{"compound": "ZrTiTe4", "space_group": "P2/m", "system": "+2% uniaxial strain along [001]", "method": "HSE06+D3(BJ)", "calculated E_g [eV]": 0.00}
{"compound": "SrTa2O6", "space_group": "P-31m", "system": "+2.4% biaxial strain in the (10-10) plane", "method": "r²SCANh", "calculated E_g [eV]": 5.77, "expt.": "unstrained SrTa2O6 (phase not stated): band gap = 4.4 eV (powder)"}
{"compound": "defect chalcopyrite CdAl2Se4", "space_group": "I-4", "method": "LDA", "calculated E_g [eV]": 1.85, "expt.": "band gap = 3.08 eV (13 K, optical energy gap)"}
{"compound": "tetragonal Au4SnSb", "space_group": "P4mm", "method": "OFR2", "calculated E_g [eV]": 0.00}